Calculated properties

MoW2NbC4 in No. 25 was studied in MACE-MPA-0 (machine-learned potential), where its bulk modulus B equals 409 GPa.
BaPbZr2O6 in No. 99 was studied in r2SCAN0, where its calculated energy gap equals 5.50 eV.
Au2Cu2InBi in No. 107 was studied in GGA-PBEsol, where its enthalpy of formation equals -0.06 eV atom⁻¹.
Within PET-OMat-S (machine-learned potential), Sc3Fe2AlO9 in No. 65 is found to have a volume of 11.1 A^3/atom.
ordered Sc0.5In0.5N in No. 123 was studied in LDA, where its Hill shear modulus equals 127.6 GPa, its VRH-averaged elastic modulus E equals 318.0 GPa, its elastic stiffness constant C11 equals 405.2 GPa, its elastic stiffness constant C12 equals 96.14 GPa and its elastic stiffness constant C13 equals 135.2 GPa.
Within SCAN, YbReMnSb2 in P3m1 (-1.5% uniaxial strain along [0001]) (remark: 4f moments left out) is found to have a net magnetization of 0.57 μ_B/atom.
Within GGA-PBEsol, FeNiB in No. 69 is found to have a density of states N(E) averaged over approximately EF ± 0.2 eV of 0.800 states/eV per atom, a spin polarisation of the electronic states near the Fermi level of -11.14 % and a largest single-site spin moment (m_max) of 1.671 μ_B.
rock-salt tin arsenide was studied in PET-OMat-S (machine-learned potential), where its Hill shear modulus equals 38.47 GPa, its VRH-averaged elastic modulus E equals 96.50 GPa, its elastic stiffness constant C11 equals 162.5 GPa, its elastic stiffness constant C12 equals 16.93 GPa, its elastic stiffness constant C44 equals 24.37 GPa and its Poisson's ratio from the Hill-averaged bulk and shear moduli equals 0.254.
Within SCAN, CdHgZnTe3 in P3m1 is found to have a CBM effective mass of 0.03 m_0.
Nb2S5 in P2/m (at 4 GPa) was studied in GGA-PBE, where its density of states N(E) averaged over approximately EF ± 0.2 eV equals 0.530 states/eV per atom.
TlNbO4 in No. 65 was studied in GGA-PBE, where its hole effective mass (harmonic mean over directions) equals 2.440 m_0.
Within MACE-MPA-0 (machine-learned potential), rock-salt lanthanum phosphide is found to have a Hill shear modulus of 47.24 GPa, a VRH-averaged elastic modulus E of 115.3 GPa, an elastic stiffness constant C11 of 149.8 GPa, an elastic stiffness constant C12 of 27.92 GPa, an elastic stiffness constant C44 of 39.81 GPa and a Poisson's ratio from the Hill-averaged bulk and shear moduli of 0.220.
C15 TiCo2 was studied in GGA-PBE, where its density of states N(E) averaged over approximately EF ± 0.2 eV equals 1.441 states/eV per atom.
CoNiSi2 in No. 4 (under uniaxial strain of -1.2% in the [100] direction) was studied in GGA-PBEsol, where its calculated energy gap equals 0.00 eV.
Within RPBE, B2 W0.5Mo0.5 in No. 221 is found to have a density of states N(E) averaged over approximately EF ± 0.2 eV of 0.543 states/eV per atom and a Fermi velocity averaged over the Fermi surface of 6.005 10⁵ m/s.
Ga4NAs3 in No. 65 (at a pressure of 8 GPa) was studied in GGA-PBE, where its longest Ga–neighbour distance in the first coordination sphere equals 2.751 angstrom and its ΔV/V equals -8.801 %.
ordered Sc0.6Al0.2Ga0.2N in No. 44 (+1.5% biaxial strain parallel to (010)) was studied in GGA-PBE, where its calculated energy gap equals 0.83 eV.
Within PET-OMat-S (machine-learned potential), ordered Mg0.5Zn0.5Te0.25Se0.75 in No. 160 is found to have a volume of 26.9 A^3/atom.
Within HSE06@PBE, a 2D sheet of HgGeCl6 is found to have a CBM depth below vacuum of 4.63 eV.
Within PET-OMAD-S (machine-learned potential), HfGeSi4N8 in No. 160 is found to have an enthalpy of formation of -0.94 eV atom⁻¹.
Within GGA-PBE, ScGa2BP4 in No. 6 (at a pressure of 8 GPa) is found to have a CBM effective mass of 0.49 m_0.
Within r²SCAN, Li3OCl (lithium oxychloride) in No. 221 (remark: without LO-TO splitting) is found to have a highest phonon wavenumber at q = 0 (without LO–TO splitting) of 579 cm⁻¹.
β-AlNi (at the lattice parameters of AlCu) was studied in WC, where its density of states N(E) averaged over approximately EF ± 0.2 eV equals 0.459 states/eV per atom, its Fermi velocity averaged over the Fermi surface equals 6.924 10⁵ m/s and its largest single-site spin moment (m_max) equals 0.000 μ_B.
Sr2F3Cl in R3m was studied in HSE06@PBE, where its calculated minimum vertical band gap equals 7.419 eV.
Within GGA-PBE, B20 manganese monosilicide ((001) plane strained biaxially by -1.5%, remaining dimensions unchanged) is found to have a net magnetization of 0.47 μ_B/atom. In the lab, unstrained MnSi (cubic B20, P213) shows a saturation moment per atom of 0.2 μB (single crystal, SQUID magnetometry).
BaVO2S in P4/mmm was studied in CHGNet 0.3.0 (machine-learned potential), where its elastic stiffness constant C44 equals 21.51 GPa, its Poisson's ratio from the Hill-averaged bulk and shear moduli equals 0.287, its polycrystalline longitudinal elastic wave velocity vl equals 5.376 km/s, its aggregate shear-wave velocity VS equals 2.939 km/s and its Debye temperature derived from elastic moduli equals 383.8 K.
Within PBE+D3(BJ), Ga3SeS2 in No. 12 (+1.6% biaxial strain parallel to (010)) is found to have a CBM effective mass of 0.17 m_0.
Sn3Si5 in P-43m (-2.4% uniaxial strain along [111]) was studied in GGA-PBEsol, where its lowest zone-center optical phonon frequency (negative if imaginary) equals 61.78 cm⁻¹.
Within GGA-PBEsol, Sc2In2Al3N7 in No. 8 (-1.5% biaxial strain parallel to (001)) is found to have a b-axis length of 4.363 angstrom.
Within PBE0, Na2MnF6 in No. 225 is found to have a net magnetization of 0.33 μ_B/atom.
Within r²SCAN, ordered WGe0.8Si1.2 in No. 8 (-2% biaxial strain parallel to (001)) is found to have a calculated energy gap of 0.00 eV.
Within r²SCAN, ordered W0.5Mo0.5Te2 in No. 31 (remark: doubtful: it includes the strain energy of another functional's geometry) is found to have an enthalpy of formation of -0.17 eV atom⁻¹.